Calculated properties

Compound & Space group & Functional & Remark & Result & lab value \\
\hline
ordered Hf0.5Zr0.5GeO4 & I-4m2 & HSE06 & - & computed widest band gap in the vicinity of the Fermi level 6.210 eV; computed highest occupied to lowest unoccupied eigenvalue gap 6.210 eV & - \\
ordered In0.5Ga0.5AlO3 & Cm & PBEsol & - & volume per atom 10.8 A^3/atom & - \\
BiSbTe3 & Immm & MACE-MPA-0 (machine-learned potential) & doubtful: it relaxed to a cell whose proportions differ from the given one's by over 8%; without LO-TO splitting & highest optical phonon frequency at Γ 117 1/cm & BiSbTe3 (alloy, R-3m): highest zone-centre phonon = 155.5 cm⁻¹ (Raman) \\
Na2LiRh3O6 & C2/m & r2SCAN0 & - & computed E_g^dir 4.604 eV & - \\